First-principles data

PET-OMat-S+D3(BJ) (machine-learned potential) gives scandium indium gallium nitride (Sc6InGa2N9) (space group P-31m, #162) a V/N of 11.0 Å3/atom. PBEsol predicts that intermetallic PtCo3 (space group Cmmm, #65) has a V/N of 11.8 Å3/atom. rigid-ion Morse (force field) gives Si3GeO8 (space group P3m1, #156) a V/N of 17.9 Å3/atom. PET-OMat-S (machine-learned potential) predicts that tungsten iridium oxide (WIrO4) (space group Cmmm, #65) (remark: doubtful: it relaxed to a cell whose proportions differ from the given one's by over 8%) has a V/N of 11.5 Å3/atom. PBE+D3(BJ) predicts that CdI2-type SnSe2 has a V/N of 25.5 Å3/atom. Experiment gives it a volume of 25.64 Å³/atom (diffraction). PET-MAD-S 1.6 (machine-learned potential) gives GaAlNAs (space group P3m1, #156) a V/N of 16.1 Å3/atom. PBE predicts that Ru2PAs (space group Pmc2_1, #26) has a V/N of 14.7 Å3/atom. PBEsol predicts that AuCu3-type LuPd3 has a V/N of 16.1 Å3/atom. As measured, it has a volume of 16.35 Å³/atom (diffraction).